Computed values

| Crystal | Symmetry | System | observed | Theory | Remark | Result |
|---|---|---|---|---|---|---|
| Pb3SnSeSTe2 | Pm | 2 + 2 superlattice | - | LDA | doubtful: it includes the strain energy of another functional's geometry | heat of formation -0.44 eV atom⁻¹ |
| AuPdSn$_8$ | C222, no. 21 | 1 + 1 superlattice | - | PBEsol | - | heat of formation -0.21 eV atom⁻¹ |
| CdZr$_3$ | Pm$\bar{3}$n, no. 223 | - | - | HSE12 | - | density of states N(E) averaged over approximately E$_F$ ± 0.4 eV 0.507 states/eV per atom |
| CNi$_3$ | R$\bar{3}$c, no. 167 | - | - | r2SCAN+rVV10 | doubtful: the average over energy may be far from the value at the Fermi level itself, and can even change the other way | density of states N(E) averaged over approximately E$_F$ ± 0.4 eV 0.585 states/eV per atom |
| NiPtZn$_6$ | P4/mmm, no. 123 | 1 + 1 superlattice | - | AM05 | - | density of states N(E) averaged over approximately E$_F$ ± 0.4 eV 0.272 states/eV per atom |
| Co$_3$NiSr$_4$ | Pmm2, no. 25 | - | - | r2SCAN | doubtful: it includes the strain energy of another functional's geometry | heat of formation 0.28 eV atom⁻¹ |
| L10 VIr | P4/mmm | - | - | vdW-DF-C09 | doubtful: it includes the strain energy of another functional's geometry | heat of formation -0.52 eV atom⁻¹ |
| Hf$_4$Ir$_3$Rh$_3$ | Cmmm, no. 65 | 1 + 1 superlattice | - | PBEsol | - | heat of formation -0.75 eV atom⁻¹ |
| AgC$_4$CuN$_6$ | Amm2, no. 38 | 2 + 2 superlattice | - | SevenNet-0+D3(BJ) (machine-learned potential) | doubtful: it relaxed to a cell whose proportions differ from the given one's by over 8% | heat of formation 0.30 eV atom⁻¹ |
| B19 IrW | - | - | - | LDA | doubtful: it includes the strain energy of another functional's geometry | heat of formation -0.30 eV atom⁻¹ |
| AgCsF$_5$K | Pmmm, no. 47 | 1 + 1 superlattice | - | PET-MAD-S 1.6 (machine-learned potential) | - | heat of formation -2.16 eV atom⁻¹ |
| Pt$_2$Ta | Cmcm, no. 63 | - | a = 8.403, b = 4.785, c = 4.744 Å (diffraction, on the paper's own axes) | r2SCAN | - | cell parameter a 8.447 Å; b-axis length 4.813 Å; unit cell dimension c 4.770 Å; volumetric mass density 19.56 g cm⁻³; average nearest-neighbour interatomic distance 2.720 Å; mean interatomic distance between platinum and its 12 nearest neighbouring atoms 2.861 Å |